ZnHgS2 (space group P3m1), -1.6% strain applied along the [0001] axis by PW91 → calculated smallest valence-to-conduction band gap at the same k-point 0.727 eV
SnAg2BaS4 (space group I222) by GGA-PBE → a-axis lattice constant 6.851 Å, cell length b 7.366 Å, lattice parameter c 8.312 Å, theoretical density 4.751 g/cm3, ⟨dNN⟩ 2.553 Å, minimum distance from S to its nearest neighbors 2.430 Å [measured: a = 6.885, b = 7.122, c = 8.136 Å (single crystal, single-crystal X-ray diffraction, on the paper's own axes), density = 5.022 g/cm³ (orthorhombic, X-ray density)]
rhombohedral Al4C3 (space group R-3m) by PET-MAD-S 1.6 (machine-learned potential) → formation energy per atom -0.24 eV/atom [measured: formation enthalpy = -215.5 kJ/mol, or -0.31904 eV/atom (298 K)]
AlIn3 (space group Pm-3m) by GGA-PBEsol → lowest optical phonon frequency at Γ (imaginary shown as negative) 52.30 1/cm
Zn3CdS2Se2 (space group P3m1), +2.4% strain applied along the [1-100] axis by r²SCAN0 → calculated Eg 2.70 eV
PbZnSeTe (space group R3m) by LDA (remark: doubtful: the gap is so narrow that the bands may be inverted) → me* 0.37 m_0
Ru2NbTa (space group P4/mmm), +3% equibiaxial strain in (100) by GGA-PBEsol → N(E) within ~0.2 eV of EF 0.892 states/eV per atom, ⟨σ∥⟩ (tension positive) 12.69 GPa
ScCrFeCoO6 (space group R3) by HSE06 → net magnetization 0.80 μB per atom
Ga4P3Sb (space group Amm2) by r²SCAN → calculated smallest valence-to-conduction band gap at the same k-point 0.438 eV
Ag2ReCl6 (space group R-3) by r²SCAN+rVV10 (remark: not the ground state; without LO-TO splitting) → highest phonon wavenumber at q = 0 (without LO–TO splitting) 350 1/cm
GeSi4 (space group R3m), -0.75% equibiaxial strain in (0001) by Tersoff (force field) → E_strain 1.523 meV per atom, ⟨σ∥⟩ (tension positive) -1.599 GPa
FeLi2NaO3 (space group P4_2/mnm) by PBE+U → formation energy per atom -1.79 eV/atom
Fe2LaSi2 (space group I4/mmm), in the LaRu2Si2 lattice by r²SCAN → N(E) within ~0.2 eV of EF 0.592 states/eV per atom
KO3Cl (space group Pnma), [001]–[100] shear strain: +2.25% by LDA (remark: doubtful) → me* 4.54 m_0
hexagonal CdSe by RPBE → V/N 31.1 Å³/atom [measured: volume = 28.05 Å³/atom (diffraction)]
In2AlBN4 (space group Pm) by GGA-PBEsol → V/N 11.3 Å³/atom
bronze-phase TiO2, +1.5% equibiaxial strain in (001) by Buckingham (force field) → E_strain 6.116 meV per atom, ⟨σ∥⟩ (tension positive) 5.307 GPa
AlGaCu2S4 (space group I-4) by GGA-PBE → a-axis lattice constant 5.373 Å, lattice parameter c 10.62 Å, theoretical density 3.812 g/cm3, ⟨dNN⟩ 2.303 Å, minimum distance from S to its nearest neighbors 2.288 Å, longest S–neighbour distance in the first coordination sphere 2.335 Å
PtCs2C2 (space group P-3m1), ε = +4.5% along [0001], all other strain components zero by GGA-PBEsol → ⟨dNN⟩ 2.249 Å, minimum distance from Cs to its nearest neighbors 3.297 Å, longest Cs–neighbour distance in the first coordination sphere 3.769 Å
NbVO4 (space group Pmma) by r²SCAN → N(E) within ~0.4 eV of EF 0.328 states/eV per atom, degree of spin polarisation around EF 60.84 %, highest spin moment of any atom 1.152 Bohr magnetons
Co (space group Fm-3m), no spin by GGA-PBEsol → a-axis lattice constant 3.401 Å, theoretical density 9.948 g/cm3, ⟨dNN⟩ 2.405 Å [measured: Co (fcc, Fm-3m): density = 8.8 g/cm³ (298 K); Co (β, fcc, Fm-3m): a = 3.544 Å (298 K)]
Al2Se3 (space group R3), +2.25% biaxial strain in the (0001) plane by GLLB-SC → me* 0.21 m_0
NbFeSn2O6 (space group P4/mmm) by SevenNet-l3i5 (machine-learned potential) (remark: without LO-TO splitting) → highest phonon wavenumber at q = 0 (without LO–TO splitting) 691 1/cm
GeSi3 (space group P3m1) by PET-OMat-S (machine-learned potential) → V/N 21.1 Å³/atom
TaSiGe2 (space group P-4m2) by GGA-PBE (remark: without LO-TO splitting) → highest phonon wavenumber at q = 0 (without LO–TO splitting) 309 1/cm
Al3GaZn6O12 (space group Cm) by MACE-MPA-0 (machine-learned potential) (remark: without LO-TO splitting) → highest phonon wavenumber at q = 0 (without LO–TO splitting) 741 1/cm
GeBiSbSe4, sheet by LDA (remark: doubtful) → ionisation energy 5.68 eV
WMn2Sn (space group Fm-3m), +2.4% biaxial strain in the (001) plane by GGA-PBE → V/N 14.5 Å³/atom [measured: unstrained WMn2Sn (Fm-3m): volume = 15.75 Å³/atom (diffraction)]
InCdLa6C2 (space group P4/mmm) by GGA-PBEsol → a-axis lattice constant 5.165 Å, lattice parameter c 10.31 Å, theoretical density 6.549 g/cm3, ⟨dNN⟩ 2.793 Å, minimum distance from Cd to its nearest neighbors 3.651 Å, longest Cd–neighbour distance in the first coordination sphere 3.652 Å
SnSi4 (space group Cm), -0.5% biaxial strain in the (010) plane by GGA-PBE → a-axis lattice constant 13.29 Å, cell length b 4.035 Å, lattice parameter c 9.805 Å, theoretical density 3.350 g/cm3, ⟨dNN⟩ 2.402 Å, minimum distance from Sn to its nearest neighbors 2.560 Å
Fe2Pt3Pd3 (space group P4mm) by PET-OMat-S (machine-learned potential) → B0 172 GPa
MoSi2 (space group Fm-3m) by GGA-PBE → N(E) within ~0.2 eV of EF 0.821 states/eV per atom, average vF 4.189 10⁵ m/s, relative energy vs. the P6222 polymorph 808.2 meV per atom